[r2SCAN] Sr3Ga2V3O12 [Ia-3d]: net spin moment = 0.1 Bohr magnetons per atom
[r²SCAN+rVV10] Be2AlPN4 [Pmn21]: net spin moment = 0.0 Bohr magnetons per atom
[r²SCAN+rVV10] Ir2SbAsS2 [R3]: net spin moment = 0.0 Bohr magnetons per atom
[r²SCAN+rVV10] RbAlSe2 [C2/c]: net spin moment = 0.0 Bohr magnetons per atom
[HSE06] LaY2TaO7 [Cmcm]: net spin moment = 0.0 Bohr magnetons per atom
[r²SCAN+rVV10] RbPd2Sb2 [C2/m]: net spin moment = 0.0 Bohr magnetons per atom
[r2SCAN] ordered CdTe0.75Se0.25 [P63mc]: net spin moment = 0.0 Bohr magnetons per atom
[HSE06+D3] WO2(SeO4) [P21/c]: net spin moment = 0.0 Bohr magnetons per atom
[HSE06] KTlGaAlSe4 [I222]: net spin moment = 0.0 Bohr magnetons per atom
[HSE06] MgBeAlSi2P5 [P1]: net spin moment = 0.0 Bohr magnetons per atom
[r²SCAN+rVV10] Cd2SnGeAs4 [I-4]: net spin moment = 0.0 Bohr magnetons per atom
[PBEsol] Na3LiNb4O12 [R-3]: net spin moment = 0.0 Bohr magnetons per atom
[r2SCAN] NaNb9W4S2 [P4/mmm]: net spin moment = 0.0 Bohr magnetons per atom
[r²SCAN+rVV10] NaCuTe [P63/mmc]: net spin moment = 0.0 Bohr magnetons per atom
[r2SCAN] CoPt [P63/mmc]: net spin moment = 1.2 Bohr magnetons per atom [measured: CoPt (P4/mmm): net moment 1.2 μB/atom]
[r2SCAN] Cs3Cu3Mg2ZnTe6 [Imm2]: net spin moment = 0.0 Bohr magnetons per atom
[r2SCAN] YZnAsO [R-3m]: net spin moment = 0.0 Bohr magnetons per atom
[r2SCAN] ZrPtAu2 [Pmmn]: net spin moment = 0.0 Bohr magnetons per atom
[r2SCAN] Hg5Zr11N7 [R3m]: net spin moment = 0.0 Bohr magnetons per atom
[r²SCAN+D4] Hf3C2Bi2 [R-3m]: net spin moment = 0.0 Bohr magnetons per atom
[r2SCAN] Hf8Ti16O47Te [Cm]: net spin moment = 0.0 Bohr magnetons per atom
[r2SCAN] Hf9Zr12N22 [P3m1]: net spin moment = 0.0 Bohr magnetons per atom
[r2SCAN] Ca3Ta4O12F2 [R-3m]: net spin moment = 0.0 Bohr magnetons per atom
[HSE06] Ag24(NO4)(AsO4)7 [I23]: net spin moment = 0.0 Bohr magnetons per atom
[HSE06] CsScSe2 [R-3m]: net spin moment = 0.0 Bohr magnetons per atom
[HSE06] Ca5Mg4V6O24 [Fddd]: net spin moment = 0.0 Bohr magnetons per atom
[r2SCAN] Ta4SiC3 [P63/mmc]: net spin moment = 0.0 Bohr magnetons per atom
[HSE06] InGa15N16 [I-43m]: net spin moment = 0.0 Bohr magnetons per atom
[r2SCAN] Ba3Sr2Sc4NbO13 [P4/mmm] (remark: the magnetic order is undecided): net spin moment = 0.0 Bohr magnetons per atom
[r²SCAN+U] Ba2MoO5 [Pna21]: net spin moment = 0.0 Bohr magnetons per atom
[r²SCAN+rVV10] AlO(OH) [P63mc]: net spin moment = 0.0 Bohr magnetons per atom
[HSE06] rock-salt BaSe [Fm-3m]: net spin moment = 0.0 Bohr magnetons per atom